Simulation summary

SevenNet-0 (machine-learned potential) gives Ta2SnSe4 [Imm2] a formation energy of -0.69 eV per atom.
MS2 gives Cs4CrS4 [#121] a net magnetic moment of 0.22 μB per atom.
r2SCAN gives YWO4 [#65] (+1.5% (010) biaxial strain) a volume of 13.3 Å³ per atom.
DD-PBE0 gives C8H18N4O6 [#14] (under 1 GPa) a calculated band gap of 7.25 eV.
SG4 predicts that Lu2Ge2O5 [#164] (constrained to the Sc2Ge2O5 lattice) has a hole mass (harmonic mean over directions) of 1.093 m_e and a median energy of the optical transitions of 4.539 eV.
HSE06 predicts that TaMn4Au [#216] has a density of states within about 0.2 eV of the Fermi level of 0.361 states/eV per atom, a spin polarisation near the Fermi level of 34.72 % and a largest spin moment on one atom of 4.053 μB.
PBEsol gives HgCd3S3Te [#160] a bulk modulus of 54 GPa.
MS-B86bl gives Cs2CaSnO4 [#2] (ordered, space group P-1) (remark: doubtful: it includes the strain energy of another functional's geometry) a formation energy of -1.66 eV per atom.
HSE12s gives In3S4 [P-43m] a density of states within about 0.2 eV of the Fermi level of 0.302 states/eV per atom and an energy relative to the Fd-3m structure of 45.96 meV/atom.
When CdZnSe2 (alloy, F-43m) is measured, the band gap is 2.1 eV (experimental value quoted from Adachi's 2009 compilation). LDA predicts that CdZnSe2 [#156] has a calculated smallest direct gap of 0.789 eV.
rMS-RPBEl predicts that WNbTe4 [Cmm2] has a density of states within about 0.2 eV of the Fermi level of 0.552 states/eV per atom.
MACE-MPA-0 (machine-learned potential) gives Ca2TaZrO6 [#146] (remark: without LO-TO splitting) a highest zone-center phonon frequency of 612 cm⁻¹.
PBEsol gives VCrGaC [#156] (P3m1 ordering, 17% unlike pairs) a density of states within about 0.4 eV of the Fermi level of 0.741 states/eV per atom and an energy relative to the P63mc order of 0.541 meV/atom.
PBEsol predicts that Mo2RhAl [P4/mmm] has an elastic constant C33 of 282.4 GPa, an elastic constant C44 of 156.5 GPa, a Poisson's ratio (Hill average) of 0.315, a longitudinal speed of sound in a polycrystal of 6.295 km/s, a transverse speed of sound in a polycrystal of 3.270 km/s and an elastic Debye temperature of 446.2 K.
WC gives Ta5Nb [#164] (uniaxially strained by +1.5% along [0001]) a density of states within about 0.2 eV of the Fermi level of 1.334 states/eV per atom.
DD-r²SCANH gives PbTi2SnO6 [Amm2] (-1% uniaxial strain along [100]) a calculated smallest direct gap of 2.926 eV.
PBEsol predicts that Tl4MnSnF12 [#166] has a hole mass (harmonic mean over directions) of 2.455 m_e and a largest spin moment on one atom of 2.678 μB.
HSE06 predicts that TiPt2Al5 [#10] has a lowest optical phonon at the zone centre (negative if imaginary) of 54.15 cm⁻¹.
r2SCAN gives Ba2Au2Sn [#15] a density of states within about 0.2 eV of the Fermi level of 0.250 states/eV per atom.
MACE-MPA-0 (machine-learned potential) predicts that TaPt2Ni [#139] has a shear modulus (Hill average) of 110.8 GPa, a Young's modulus (Hill average) of 293.1 GPa, an elastic constant C11 of 381.0 GPa, an elastic constant C12 of 236.1 GPa, an elastic constant C13 of 212.8 GPa and an elastic constant C33 of 390.6 GPa.
optB88-vdW gives As2SeTe2 [#166] (constrained to the Sc2SeTe2 lattice) a shear modulus (Hill average) of 19.86 GPa, a Young's modulus (Hill average) of 49.74 GPa, an elastic constant C11 of 96.23 GPa, an elastic constant C12 of 22.58 GPa and an elastic constant C13 of 18.18 GPa.
Measurements on unstrained CdGeP2 (chalcopyrite, I-42d) find a band gap of 1.72 eV. r2SCAN gives chalcopyrite cadmium germanium phosphide (+1.5% (001) biaxial strain) a calculated smallest direct gap of 1.118 eV.
PBEsol predicts that Fe5Pt4Pd [#47] (under 8 GPa) has a density of states within about 0.2 eV of the Fermi level of 0.631 states/eV per atom, a spin polarisation near the Fermi level of -34.42 % and a largest spin moment on one atom of 2.825 μB.
PET-OMat-S (machine-learned potential) gives MnPdN2 [#122] a shear modulus (Hill average) of 22.46 GPa, a Young's modulus (Hill average) of 64.93 GPa, an elastic constant C11 of 237.8 GPa, an elastic constant C12 of 191.2 GPa, an elastic constant C13 of 169.2 GPa and an elastic constant C33 of 245.8 GPa.
PBEsol+SOC gives CrSn2O6 [#136] (uniaxially strained by -2.4% along [110]) a net magnetic moment of 0.22 μB per atom.
r2SCAN predicts that Rb2InAsBr6 [#148] has a formation energy of -1.27 eV per atom.
HSE06 gives Ti5Ta [#189] (remark: without LO-TO splitting) a highest zone-center phonon frequency of 297 cm⁻¹.
SevenNet-0 (machine-learned potential) predicts that BaTa2Sb2O11 [#8] has a volume of 17.3 Å³ per atom.
HSE06 predicts that Mg3TeSe2 [#71] (+2% (010) biaxial strain) has a volume of 22.8 Å³ per atom.
MACE-MPA-0 (machine-learned potential) gives Pd2Bi [#36] a volume of 19.4 Å³ per atom.
Measurements on BaCuSeF (P4/nmm) find a band gap of 3.0 eV (P4/nmm, 298 K, bulk, undoped). PBEsol predicts that BaCuSeF [#129] has a calculated band gap of 1.34 eV.
RPA@r²SCAN predicts that CuAuAgSn2 [P3m1] (remark: doubtful: it includes the strain energy of another functional's geometry) has a formation energy of 0.10 eV per atom.